Task: estimate the r2SCAN+rVV10 result for Ga$_{3}$Ge$_{2}$ in No. 166.
Answer: near-Fermi-level density of states (DOS, window half-width ≈ 0.2 eV) 0.432 states/eV per atom

Task: estimate the DFT (PBEsol) result for hcp Ru in P63/mmc.
Answer: mean ρ$_{0}$ × λ over crystal directions 4.575 10⁻¹⁶ Ω m², in-plane ρλ product 5.146 10⁻¹⁶ Ω m², (ρλ)_c 3.743 10⁻¹⁶ Ω m², ν (Hill average) 0.240, longitudinal wave speed c$_{L}$ in a polycrystal 7.152 km s⁻¹ and v$_{t}$ (polycrystal) 4.184 km s⁻¹
In the lab, it shows a Poisson's ratio of 0.25 (hcp), a longitudinal speed of sound of 6534 m/s (hcp) and a transverse speed of sound of 3740 m/s (hcp). In the lab, Ru (P63/mmc) shows a product of resistivity and mean free path of 5.06 10⁻¹⁶ Ω m² (film, by Fuchs' model, Fuchs-Sondheimer fit of resistivity against thickness).

Q: What does MEAM (force field) give for CoCrMn$_{2}$ in No. 25?
A: The softest optical mode frequency at q = 0 (negative if unstable) is 104.9 1/cm.

Q: What does optB86b-vdW give for Ga$_{3}$InSe$_{3}$S in No. 156?
A: The electron effective mass is 0.11 m_0.

Task: estimate the DFT (PBE) result for ordered Mg$_{0.5}$Zn$_{0.5}$O in No. 115 ((001) in-plane biaxial strain of +0.5%).
Answer: energy relative to the unstrained structure 0.165 meV atom⁻¹ and mean in-plane stress σ$_{∥}$ (positive = tensile) 0.485 GPa

Task: estimate the DFT (PBE) result for 2H-SiC ((0001) in-plane biaxial strain of +0.75%).
Answer: atomic volume 10.6 Å^3/atom
Experimentally, unstrained SiC (P63mc) has a volume of 10.34 Å³/atom (diffraction).

Task: estimate the DFT (PBE) result for Nb$_{3}$Ru$_{2}$N$_{5}$ in No. 166 (at p = 6 GPa).
Answer: near-Fermi-level density of states (DOS, window half-width ≈ 0.2 eV) 0.346 states/eV per atom

Task: estimate the DFT (PBE) result for a free-standing 2D crystal of GeSe (-0.8% in-plane biaxial strain).
Answer: VBM depth below vacuum 4.34 eV

Task: estimate the r2SCANh result for Nb$_{2}$Pd$_{3}$S$_{8}$ in No. 55.
Answer: theoretical electronic band gap 1.40 eV

Q: What does GFN1-xTB (tight binding) give for WSSe in Pm (-1.2% biaxial strain in the (001) plane)?
A: The energy relative to the unstrained structure is 3.588 meV atom⁻¹ and the mean in-plane stress σ$_{∥}$ (positive = tensile) is -2.751 GPa.

Q: What does DFT (PBE) give for Ta3SnS6 in P63/mcm (-1% biaxial strain in the (0001) plane)?
A: The near-Fermi-level density of states (DOS, window half-width ≈ 0.4 eV) is 0.271 states/eV per atom, the energy relative to the unstrained structure is 2.872 meV atom⁻¹ and the mean in-plane stress σ$_{∥}$ (positive = tensile) is -2.046 GPa.

Q: What does DFT (PBEsol) give for TiZrPb$_{2}$O$_{6}$ in No. 87 ((110)-plane biaxial strain: +2%, cell clamped out of plane) (remark: doubtful)?
A: The electron effective mass is 0.85 m_0.

Q: What does DFT (PBE) give for MoPtTe$_{4}$ in No. 164 (remark: doubtful)?
A: The near-Fermi-level density of states (DOS, window half-width ≈ 0.2 eV) is 0.516 states/eV per atom.

Task: estimate the MACE-MPA-0+D3(BJ) (machine-learned potential) result for GdAlO3 in R-3c (+1% uniaxial strain along [1-100]).
Answer: energy relative to the unstrained structure 0.952 meV atom⁻¹ and uniaxial stress (tension positive) 2.950 GPa

Task: estimate the DFT (PBE) result for ordered Ge$_{0.375}$Si$_{0.625}$ in No. 156 (under +5.4% shear between [1$\bar{1}$00] and [11$\bar{2}$0]).
Answer: mean nearest-neighbour (NN) spacing 2.391 Å, minimum first-shell distance around Ge 2.399 Å and d$_{max}$ from Ge to its first coordination shell 2.458 Å

Task: estimate the DFT (PBEsol) result for cubic perovskite TaKO$_{3}$ (remark: doubtful).
Answer: reciprocal of the direction-averaged inverse hole effective mass 1.452 m_0

Task: estimate the SevenNet-l3i5 (machine-learned potential) result for Nb2CN in Pmm2 (-2% biaxial strain in the (100) plane).
Answer: atomic volume 11.2 Å^3/atom

Q: What does DFT (PBE) give for HfSnO$_{4}$ in No. 65 (same cell size and shape as SnGeO$_{4}$)?
A: The softest optical mode frequency at q = 0 (negative if unstable) is -127.4 1/cm and the orientationally averaged electronic relative permittivity ε$_{r}$,∞ is 4.244.

Q: What does DFT (r2SCAN) give for Bi$_{2}$PbTe$_{4}$ in No. 119 (at p = 3 GPa)?
A: The atomic volume is 34.1 Å^3/atom.

Task: estimate the MACE-MPA-0 (machine-learned potential) result for Zn$_{5}$CdO$_{6}$ in No. 156 ((0001) in-plane biaxial strain of +1%).
Answer: energy relative to the unstrained structure 1.433 meV atom⁻¹ and mean in-plane stress σ$_{∥}$ (positive = tensile) 1.733 GPa

Task: estimate the r2SCAN+D3(BJ) result for BiSbS$_{3}$ in No. 160.
Answer: E$_{f}$ -0.38 eV per atom

Q: What does DFT (PBE) give for ZrVMn in Imma (+1.5% uniaxial strain along [010])?
A: The lattice parameter a is 5.049 Å, the b-axis lattice constant is 5.256 Å, the lattice parameter c is 7.005 Å, the D$_{calc}$ is 7.042 g cm⁻³, the mean nearest-neighbour (NN) spacing is 2.646 Å and the minimum first-shell distance around Mn is 2.524 Å.

Task: estimate the DFT (PBE) result for PbBi in P4/mmm (-2% biaxial strain in the (110) plane).
Answer: atomic volume 32.1 Å^3/atom

Q: What does revPBE give for MnSe in P63/mmc (at 8 GPa) (remark: not the ground state)?
A: The net magnetization is 2.03 μ_B/atom.

Task: estimate the DFT (r2SCAN) result for GeSb$_{2}$S$_{4}$ in No. 119.
Answer: atomic volume 23.0 Å^3/atom

Q: What does MEAM (force field) give for Fe2CoNi in P-6m2 (-1% biaxial strain in the (11-20) plane)?
A: The atomic volume is 11.3 Å^3/atom.

Q: What does DFT (PBEsol) give for GaSc2BN4 in P3m1?
A: The electron effective mass is 0.32 m_0.

Q: What does DFT (PBEsol) give for CuAl$_{2}$ in No. 139 (+1% axial strain in the [100] direction)?
A: The near-Fermi-level density of states (DOS, window half-width ≈ 0.2 eV) is 0.366 states/eV per atom and the uniaxial stress (tension positive) is 1.343 GPa.

Q: What does r2SCAN+SOC give for IrRhAg6 in P-6m2 (remark: doubtful: it includes the strain energy of another functional's geometry)?
A: The E$_{f}$ is 0.32 eV per atom.

Task: estimate the LAK result for AgH4GaO4 in P2/m.
Answer: electron effective mass 0.38 m_0

Q: What does mBJ give for Zr$_{3}$Si$_{3}$N$_{8}$ in No. 166?
A: The theoretical direct band gap is 2.425 eV.

Task: estimate the DFT (LDA) result for GaAu$_{5}$ in No. 155 (remark: doubtful: it includes the strain energy of another functional's geometry).
Answer: E$_{f}$ -0.08 eV per atom